How well do first-principles methods describe (NH4)2H2P2O6 (Pccn)?

Volume
- measured: 9.74 Å³/atom (210 K, diffraction)
- calculated, r²SCAN+rVV10: 9.33 Å³/atom